DFT results

Crystal; Space group; System; expt.; Theory; Remark; Result
mercury zinc telluride HgZn2Te3; Imm2; -; -; MACE-MPA-0 (machine-learned potential); -; heat of formation -0.4 eV atom⁻¹
intermetallic Mg2AuSn; P4/mmm; (110) facet, 6.9 Å thick; -; HSE03+SOC; -; calculated VBM–CBM gap 0.0 eV
gallium antimonide; -; (100) thin film, ca. 14 Å thick, outermost antimony exchanged for bismuth; -; vdW-DF3-opt1; -; density of states within about 0.2 eV of the Fermi energy 0.444 states/eV per atom
intermetallic ZrAg5; C2/m; Ag-site Au (next to 12 Ag), substitution level 1/30; -; r2SCAN; -; "lattice parameter along the a axis 9.777 angstrom; b lattice parameter 2.929 angstrom; c 8.371 angstrom; ⟨d⟩ from the doped site to its 12 NNs 2.920 angstrom; ΔV_atom/V_atom 0.027 %"
cesium sodium telluride Cs3NaTe4; Immm; -; -; WC; doubtful: the gap is so narrow that the bands may be crossed or inverted; calculated minimum direct band gap 0.580 eV
scandium iron arsenide ScFe4As2; P4_2/mnm; (100) facet, 3.5 Å thick; -; r2SCAN; doubtful; E_surf 1.5 J/m²
TiMg2GeN4; Pmn2_1; -; -; revTPSS; -; average electron effective mass 1.24 m_0
intermetallic FeNi2; P-3m1; neutral Fe-on-Ni antisite, 27-atom host supercell; -; PBEsol; -; "density of states within about 0.4 eV of the Fermi energy 1.106 states/eV per atom; degree of spin polarisation around E_F -38.33 %; net magnetic moment of the simulation cell (spin only) 35.86 μB; maximum atom-resolved spin moment 2.686 μB"
GaSiTe4; I-4; Ga-site Ge, substitution level 1/8; -; r2SCAN; -; density of states within about 0.4 eV of the Fermi energy 0.599 states/eV per atom
Rh2AsBi; P2_1/c; -; -; HSE06; -; density of states within about 0.4 eV of the Fermi energy 0.420 states/eV per atom
hafnium arsenide Hf2As; P-62m; (10-10) facet, 6.2 Å thick; -; PET-OMAD-S (machine-learned potential); -; E_surf 1.6 J/m²
fergusonite lanthanum niobate; -; Nb-site Sb, substitution level 1/4; LaNbO4 (C2/c): optical gap 4.35 eV (from a fit that allows for excitons, at an unstated temperature, by diffuse reflectance, on a powder); CAM-B3LYP; doubtful: the cell's symmetry or starting geometry may have kept it from a lower structure; "calculated largest E_g near the Fermi energy 8.718 eV; calculated occupied-unoccupied gap 8.718 eV"
Ti4TaN4; I4/m; (100) surface, 6.6 Å film; -; GAM; -; vacuum work function 3.0 eV
lanthanum iridium germanide LaIrGe; P2_13; -; -; PBEsol; -; heat of formation -0.8 eV atom⁻¹
intermetallic LaPd4Zn; Cmmm; -; -; HSE06; -; density of states within about 0.4 eV of the Fermi energy 0.264 states/eV per atom
platinum nickel oxide PtNiO2; R-3m; (11-20) facet, 5.7 Å thick; -; PBEsol; not the ground state; calculated VBM–CBM gap 0.0 eV
calcium vanadium oxide CaV2O5; P2_1/m; Ca-site Ir, substitution level 1/4; -; r2SCAN; -; "net magnetic moment of the simulation cell (spin only) 1 μB; maximum atom-resolved spin moment 0.783 μB"
intermetallic Ti4PdAu; P4/mmm; -; -; r2SCAN; -; mean atomic volume 16 Å^3/atom
palladium silicide; Fm-3m; (110) facet, 12.0 Å thick; -; PET-OMat-S (machine-learned potential); -; E_surf 1.1 J/m²
Ag8SeTe3; P1; -; -; HSE06; -; "calculated largest E_g near the Fermi energy 0.607 eV; calculated occupied-unoccupied gap 0.607 eV"
Bi2Si2O7; C2/m; (110) facet, 11.1 Å thick; -; PBEsol; -; calculated minimum direct band gap 2.904 eV
BiAs2S4; P1; Bi-site Ge (site 1 of 2), substitution level 1/4; -; DD-r2SCANH; -; "calculated occupied-unoccupied gap 0.896 eV; net magnetic moment of the simulation cell (spin only) 1 μB; maximum atom-resolved spin moment 0.177 μB"
LiZn2GaO4; I-42m; Cu substituting for Zn, 1 in 8; -; HSE06; -; net magnetic moment of the simulation cell (spin only) 1 μB
lanthanum hafnium oxide La2Hf3O9; I23; Hf-site In, substitution level 1/6; -; RS-DDH; -; "calculated occupied-unoccupied gap 2.548 eV; net magnetic moment of the simulation cell (spin only) 1 μB; maximum atom-resolved spin moment 0.431 μB"